DFT results

Ba3P2O2S6 (space group P-3m1) was studied in r2SCAN+rVV10 (remark: doubtful), where its hole mass (harmonic mean over directions) equals 0.758 m_e.
Within hybrid DFT (HSE06), In5GaP4As2 (space group P1) is found to have a highest zone-centre vibration of the computed cell of 337.0 cm⁻¹ and an energy of mixing from Ga3P2As and In3P2As in the C222 structure of 9.976 meV/atom.
Within r2SCAN+D3(BJ), Sb2Se2Te (space group R3m) (-1% axial strain in the [0001] direction) is found to have a volume of 28.7 Å³/atom. Measurements on unstrained Sb2Se2Te (R3m) find a volume of 28.79 Å³/atom (diffraction).
Ni2CuTi (space group I4/mmm) was studied in DFT-PBEsol, where its volume equals 11.6 Å³/atom.
Within GAM, zinc-blende ZnSe (space group F-43m) (-1.5% uniaxial strain along [111]) is found to have a volume of 24.6 Å³/atom. Experiment gives unstrained ZnSe (F-43m) a volume of 22.76 Å³/atom (diffraction).
Within SG4, alpha-silver aluminum oxide (under +4.5% shear between [0001] and [11-20]) is found to have a static dielectric constant of 10.9.
Within r2SCAN+D3(BJ), Cs6OPo2 (space group P-3m1) is found to have a volume of 43.7 Å³/atom.
CuBS2 (space group I-42d) was studied in DFT-PBEsol, where its lowest optical phonon at the zone centre (negative if imaginary) equals 100.0 cm⁻¹, its mean lattice thermal conductivity at 300 K equals 12.19 W/(m K), its lattice thermal conductivity across the c axis at 300 K equals 11.61 W/(m K), its lattice thermal conductivity along the c axis at 300 K equals 13.35 W/(m K) and its mean lattice thermal conductivity at 300 K with a single isotope of each element equals 12.36 W/(m K).